Measurements on NiMn (Pm-3m) find a volume of 13.23 Å³/atom (diffraction). B2 NiMn (space group Pm-3m, no. 221) was studied in GGA-PBE (remark: not the ground state), where its mean atomic volume equals 12.2 Å³ per atom.
Within GGA-PBEsol, HfAl2BaO6 (space group I-42m, no. 121) is found to have a mean atomic volume of 10.7 Å³ per atom.
ordered Cd0.8Hg0.2S (space group Imm2, no. 44) (+3% biaxial strain parallel to (001)) was studied in r2SCAN+rVV10, where its mean atomic volume equals 25.4 Å³ per atom.
Within MACE-MPA-0 (machine-learned potential), Zn4SSe2Te (space group Pmm2, no. 25) (uniaxially strained by -2% along [100]) is found to have a mean atomic volume of 24.1 Å³ per atom.
ordered IrGe0.5Si0.5 (space group P4/mmm, no. 123) was studied in PET-OMat-S (machine-learned potential), where its mean atomic volume equals 14.5 Å³ per atom.
ordered Si0.5Sn0.5 (space group Cm, no. 8) was studied in GFN1-xTB (tight binding), where its mean atomic volume equals 27.0 Å³ per atom.
Within GGA-PBE, Ti2Hf2CN (space group Pm, no. 6) is found to have a mean atomic volume of 14.4 Å³ per atom.
Within MACE-MPA-0 (machine-learned potential), lithium indium oxide (LiInO2) (space group R-3m, no. 166) is found to have a mean atomic volume of 11.3 Å³ per atom.
Within GGA-PBE, ordered ZnS0.5Te0.5 (space group P-4m2, no. 115) (-1.5% biaxial strain parallel to (110)) is found to have a mean atomic volume of 24.3 Å³ per atom.
Within PET-OMat-S (machine-learned potential), C3Si (space group P63mc) is found to have a mean atomic volume of 8.2 Å³ per atom.
When BaZrO3 (Pm-3m) at ambient pressure is measured, the volume is 14.73 Å³/atom (diffraction). cubic BZO (space group Pm-3m, no. 221) (at 12 GPa) was studied in rigid-ion Morse (force field), where its mean atomic volume equals 14.0 Å³ per atom.
BiFeSb (space group P21/c, no. 14) was studied in GGA-PBE, where its mean atomic volume equals 22.3 Å³ per atom.
Within SevenNet-0 (machine-learned potential), NbTi4N5 (space group R-3m, no. 166) is found to have a mean atomic volume of 9.9 Å³ per atom.
SiGe (space group R3m) was studied in r²SCAN, where its mean atomic volume equals 21.4 Å³ per atom.
Within PET-MAD-S 1.6 (machine-learned potential), ordered Cd0.5Hg0.5Te (space group P3m1, no. 156) (P3m1 ordering, 38% unlike pairs) is found to have a mean atomic volume of 35.4 Å³ per atom.
ordered CdSe0.5Te0.5 (space group R3m, no. 160) was studied in GGA-PBE, where its mean atomic volume equals 33.0 Å³ per atom.